Simulation summary

When Be2ScWS3O3 in P1 is calculated with vdW-DF-cx (remark: doubtful: a missing or small moment may come from starting with too little spin, or none), the density of states within about 0.2 eV of the Fermi level is 0.479 states/eV per atom.
We ran DFT-LDA on InPd3 in Pm-3m (-1.5% biaxial strain in the (111) plane) and found that its density of states within about 0.2 eV of the Fermi level is 0.785 states/eV per atom, its mean Fermi velocity is 3.695 10⁵ m/s, its energy relative to the unstrained cell is 7.093 meV/atom and its mean in-plane stress, positive in tension is -5.189 GPa.
When SnAlMg2 in I4/mmm is calculated with HSE, the density of states within about 0.2 eV of the Fermi level is 0.367 states/eV per atom, the mean Fermi velocity is 13.58 10⁵ m/s, the shear modulus (Hill average) is 19.83 GPa, the Young's modulus (Hill average) is 52.63 GPa, the elastic constant C11 is 69.79 GPa and the elastic constant C12 is 37.14 GPa.
When Pd2Au in I4/mmm is calculated with rSCAN, the density of states within about 0.2 eV of the Fermi level is 1.280 states/eV per atom and the mean Fermi velocity is 3.061 10⁵ m/s.
We ran r²SCAN on Hf2GaSi3 in R-3m and found that its density of states within about 0.2 eV of the Fermi level is 0.466 states/eV per atom, its Drude plasma energy (mean over directions) is 5.459 eV, its Drude plasma energy (in the basal plane) is 5.749 eV, its Drude plasma energy (along c) is 4.827 eV, its resistivity times mean free path, ρλ (mean over directions) is 10.88 10⁻¹⁶ Ω m² and its resistivity times mean free path, ρλ (in the basal plane) is 9.986 10⁻¹⁶ Ω m².
We ran optB88-vdW on Hf2Ge in I4/mcm (+1% uniaxial strain along [110], other dimensions held) and found that its density of states within about 0.2 eV of the Fermi level is 0.350 states/eV per atom, its energy relative to the unstrained cell is 1.454 meV/atom and its uniaxial stress, positive in tension is 2.317 GPa.
When Al5Cu in Pmmm (on the lattice of AgAl5) is calculated with mBEEF, the density of states within about 0.2 eV of the Fermi level is 0.341 states/eV per atom.
When Al4InAuY in P4/mmm (on the lattice of YRhInAl4) is calculated with HSE, the density of states within about 0.2 eV of the Fermi level is 0.240 states/eV per atom.
We ran GGA-PBEsol on CuHgSTe in R3m and found that its density of states within about 0.2 eV of the Fermi level is 0.578 states/eV per atom.
When CrSi2 in P4/mmm is calculated with HSE (remark: not the ground state), the density of states within about 0.2 eV of the Fermi level is 0.198 states/eV per atom, the spin polarisation near the Fermi level is -60.53 %, the shear modulus (Hill average) is 109.7 GPa, the Young's modulus (Hill average) is 266.1 GPa, the elastic constant C11 is 283.4 GPa and the elastic constant C12 is 63.39 GPa. In experiments on CrSi2 (P6222), the shear modulus is 153.3 GPa (single crystal) and the Young's modulus is 354.6 GPa (single crystal).
When GaAgZr2 in Pmm2 is calculated with r²SCAN, the density of states within about 0.2 eV of the Fermi level is 0.612 states/eV per atom, the mean Fermi velocity is 3.205 10⁵ m/s, the Drude plasma energy (mean over directions) is 3.265 eV and the resistivity times mean free path, ρλ (mean over directions) is 18.65 10⁻¹⁶ Ω m².
We ran HSE on CuAuBa2 in Fm-3m (on the lattice of Ca2AuCu) and found that its density of states within about 0.2 eV of the Fermi level is 0.677 states/eV per atom and its mean Fermi velocity is 5.663 10⁵ m/s.